First-principles data

Sr3GaO (space group #221) / HSE06 (remark: without LO-TO splitting) / highest phonon wavenumber at q = 0 (without LO–TO splitting): 237 cm⁻¹
Cs3Rb3Au2Br4 (space group #12) / MACE-MPA-0 (machine-learned potential) / ΔH_f: -1.37 eV per atom
Hf4PtPd (space group #123) / r2SCAN / ΔH_f: -0.66 eV per atom
Ba4Cd2Sb3P (space group Cm) / PBEsol / effective mass of electrons: 0.75 m0
ThNCl (space group #129) / PET-MAD-S 1.6 (machine-learned potential) / V/N: 19.5 Å3/atom
wurtzite-derived Mg2SbN3 (space group #36) / r2SCAN / calculated band gap: 1.96 eV
BaCaPtGa (space group #160) / PBEsol / lowest optical-branch frequency at the BZ center (negative for an imaginary mode): 60.20 cm⁻¹ / phonon-limited basal-plane resistivity at 300 K: 54.65 uOhm cm / phonon-limited resistivity along the c axis at 300 K: 94.71 uOhm cm / EPC constant λ: 0.537 / mean free path l_e of conduction electrons at 300 K: 3.365 nm
L21 NbRu2Al, uniaxial [111] strain of +1% / AM05 / V/N: 14.4 Å3/atom; vs experiment: unstrained NbRu2Al (Fm-3m): volume 14.43 Å³/atom (diffraction)
LaAgAu3 (space group #44) / mBEEF / ΔH_f: -0.60 eV per atom
ZnHg2TeSSe (space group #4) / HSE12 / calculated band gap: 1.15 eV
GeSi5C5Sn (space group P3m1), +1.6% biaxial strain in the (0001) plane, other dimensions held / PBEsol (remark: without LO-TO splitting) / highest phonon wavenumber at q = 0 (without LO–TO splitting): 843 cm⁻¹
Hf6NiGe2 (space group #189) / r2SCAN / lowest optical-branch frequency at the BZ center (negative for an imaginary mode): 97.62 cm⁻¹
RbInO2 (space group #166) / LDA / effective mass of electrons: 0.27 m0
ordered Cd0.75Zn0.25Te (space group #38), uniaxial ε_[100] = +3%, ε_⊥ = 0 / HSE06 / calculated lowest direct bandgap: 1.423 eV / E_strain: 5.984 meV per atom / axial stress under uniaxial loading (tensile positive): 1.856 GPa
ordered Sc0.6In0.4N (space group #12) / HISS / calculated band gap: 3.16 eV
TaNb2N (space group #12) / PBEsol / ΔH_f: -0.71 eV per atom
ordered GaTe0.75Se0.25 (space group #156), at p = 4.5 GPa / rVV10 / lowest optical-branch frequency at the BZ center (negative for an imaginary mode): 28.49 cm⁻¹
Gd3PdRh5In3 (space group #44) / PET-OMat-S (machine-learned potential) (remark: doubtful: the cell and its end members may not have kept one structure) / enthalpy of mixing ΔH_mix from the Fm-3m end members GdPd2In and GdRh2In: 7.036 meV per atom
Sc3GaAl2N6 (space group P-3m1) / vdW-DF2 / V/N: 10.7 Å3/atom
In3AlNP3 (space group #8) / GFN1-xTB (tight binding) / V/N: 22.4 Å3/atom
Na2CdGeSeS3 (space group #8) / PBEsol / static relative permittivity: 14.6
Pb4Cd2Se5Te (space group #164) / PBEsol / lowest optical-branch frequency at the BZ center (negative for an imaginary mode): 29.30 cm⁻¹
Sc4As3S (space group #65), (001) biaxial strain, ε = +2% / r2SCAN / V/N: 20.4 Å3/atom
Al2CO (space group P-4m2) / PBEsol / bulk modulus K: 156 GPa